{"formula": "triclinic Al2MgO24Si10", "sg": "P1", "xc": "a fit to the RPA's screening (on r²SCAN's bands)", "inverse range of the screening [Å⁻¹]": 1.25}
{"formula": "tetragonal Au4Ti5", "sg": "P4/nmm", "xc": "DFT (r2SCAN)", "magnetic moment [μB/atom]": 0.00}
{"formula": "trigonal C3Te2Zr4", "sg": "P-3m1", "xc": "DFT (r2SCAN)", "formation energy [eV/atom]": -0.95}
{"formula": "tetragonal CuNi2Rh", "sg": "P4/mmm", "xc": "DFT (r2SCAN)", "bulk modulus [GPa]": 210}
{"formula": "monoclinic Ac2MgN4Si", "sg": "P2_1/m", "xc": "r²SCAN+rVV10", "magnetic moment [μB/atom]": 0.00}
{"formula": "TiSnO3", "sg": "R3m", "case": "(01-11) surface", "xc": "DFT (r2SCAN)", "surface energy [J/m2]": 0.71}
{"formula": "orthorhombic GeNb2", "sg": "Pnnm", "xc": "DFT (r2SCAN)", "volume [Å³/atom]": 17.4}
{"formula": "monoclinic C4Ta5Ti", "sg": "C2/m", "xc": "DFT (r2SCAN)", "formation energy [eV/atom]": -0.70}
{"formula": "monoclinic BiLi7S2", "sg": "C2/m", "xc": "DD-r²SCANH with spin-orbit coupling", "theoretical band gap [eV]": 2.30}
{"formula": "tetragonal Al2As3CdCs", "sg": "P4_2/mmc", "xc": "DFT (r2SCAN)", "magnetic moment [μB/atom]": 0.00}
{"formula": "hexagonal Nb2Se3", "sg": "P6_3/mmc", "xc": "r²SCAN+rVV10", "volume [Å³/atom]": 20.2, "expt.": "Nb2Se3 (P21/m): volume = 20.02 Å³/atom (diffraction)"}
{"formula": "La2ThV2N6", "sg": "I4/mmm", "xc": "DFT (PBEsol)", "bulk modulus [GPa]": 196}
{"formula": "tetragonal Ni2Ta", "sg": "I4/mmm", "xc": "DFT (r2SCAN)", "density [g/cm³]": 12.82, "cohesive energy [eV/atom]": 6.04, "states at Fermi level [per eV per atom]": 0.391}
{"formula": "Ti3P-type SiTa3", "case": "single chromium impurity atom", "xc": "DFT (r2SCAN)", "heat of solution of Cr on Si's site [eV]": 1.31, "heat of solution of Cr on Si's site at saturation [eV]": 1.31, "change of volume by one atom of Cr on Si's site [Å³]": 1.1, "binding energy of Cr on Si's site with a vacancy [eV]": 0.29}
{"formula": "Al2Te3", "sg": "C2/m", "xc": "r²SCAN+D4", "theoretical least direct gap [eV]": 1.56, "expt.": "Al2Te3 (wurtzite, P63mc): optical gap = 2.2 eV (300 K)"}
{"formula": "NaTaO2(SO4)", "sg": "I4/mcm", "xc": "DFT (r2SCAN)", "volume [Å³/atom]": 13.4}
{"formula": "orthorhombic Ag14CuSn", "sg": "Pmmm", "xc": "DFT (r2SCAN)", "volume [Å³/atom]": 17.4}
{"formula": "cubic AlBaCu", "sg": "P2_13", "xc": "DFT (r2SCAN)", "density [g/cm³]": 4.74, "cohesive energy [eV/atom]": 3.38, "states at Fermi level [per eV per atom]": 0.229}
{"formula": "trigonal Hf2S6ScTl", "sg": "P-31m", "xc": "DFT (r2SCAN)", "density [g/cm³]": 4.82, "energy above competing phases [meV/atom]": -5, "cohesive energy [eV/atom]": 5.39}
{"formula": "orthorhombic O4SnZr", "sg": "Cmmm", "case": "ion: O, by: vacancy, directions: 1", "xc": "a search for hops corrected in HSE06 (with a learned potential, which alone relaxed some or all structures)", "remark": "here with no correction for the supercell's size", "migration barrier for O by vacancies along the easiest path, by HSE06 [eV]": 1.31}
{"formula": "BaPa2O6", "sg": "C2/m", "xc": "DFT (r2SCAN)", "theoretical band gap [eV]": 3.33}
{"formula": "CaCuGa6", "sg": "P4/mmm", "xc": "r²SCAN+rVV10", "volume [Å³/atom]": 18.0}
{"formula": "rhombohedral Bi12O24RuSnY2", "sg": "R-3", "xc": "hybrid DFT (HSE06)", "theoretical band gap [eV]": 2.10}
{"formula": "monoclinic AsS2Sb2", "sg": "C2/m", "xc": "r²SCAN+D4", "density [g/cm³]": 5.15, "energy above competing phases [meV/atom]": -8, "expt.": "density = 5.21 g/cm³ (paakkonenite)"}